Simulation summary

Cr2AlB2 MAB phase | r²SCAN | maximum atomic magnetic moment μ_max: 0.76 μB | Js: 0.00 T | Fermi-level spin polarization magnitude: 0.00 % | energy gain of the FM state over the most stable alternative spin configuration: -5 meV per magnetic atom
Gd2Mo2O7 [Fd-3m] | r2SCANh (remark: the magnetic order is undecided) | maximum atomic magnetic moment μ_max: 6.87 μB | Js: 1.52 T | energy gain of the FM state over the most stable alternative spin configuration: 1 meV per magnetic atom [lab value: ordered moment 5.7 μB (pyrochlore, for Gd, saturation value, neutron diffraction), saturation moment per atom 1.436 μB (cubic pyrochlore, powder, 2.5 K, magnetisation)]